DFT results

We ran DFT (PBEsol) on Pb₃ZrPtS₇ [I4mm] and found that its ΔH_f is -0.5 eV atom⁻¹.
When LuNbO₄ [Cmmm] is calculated with DFT (PBEsol) (remark: doubtful: it includes the strain energy of another functional's geometry), the ΔH_f is -3.1 eV atom⁻¹.
We ran PET-MAD-S 1.6 (machine-learned potential) on Na₅LiS₆ [Amm2] and found that its ΔH_f is -1.0 eV atom⁻¹.
When Li6CSe [P-6m2] is calculated with DFT (PBEsol), the ΔH_f is -0.2 eV atom⁻¹.
When Pb2Sn2S3Se [Pm] is calculated with DFT (PBEsol), the ΔH_f is -0.5 eV atom⁻¹.
We ran DFT (LDA) on cubic perovskite RbPbI₃ and found that its ΔH_f is -1.2 eV atom⁻¹.
We ran DFT (r2SCAN) on LaYPt4Ge4 [P4mm] (remark: doubtful: it includes the strain energy of another functional's geometry) and found that its ΔH_f is -1.0 eV atom⁻¹.
We ran DFT (PBEsol) on BaGe₂P₂ [I4/mmm] and found that its ΔH_f is -0.4 eV atom⁻¹.
When SiGe [P3m1] is calculated with MS2, the ΔH_f is 0.0 eV atom⁻¹.
We ran PET-OMAD-S (machine-learned potential) on CuSe [P6₃mc] (remark: doubtful: it includes the strain energy of another functional's geometry) and found that its ΔH_f is -0.1 eV atom⁻¹. When CuSe (P63/mmc) is measured, the formation enthalpy is -39.6 kJ/mol (at 298 K, by calorimetry).
We ran DFT (PBE) on CoCu₂Ag [P2/m] and found that its ΔH_f is 0.3 eV atom⁻¹.
We ran r2SCAN+D3(BJ) on BiInSb₂Te₆ [R3m] and found that its ΔH_f is -0.2 eV atom⁻¹.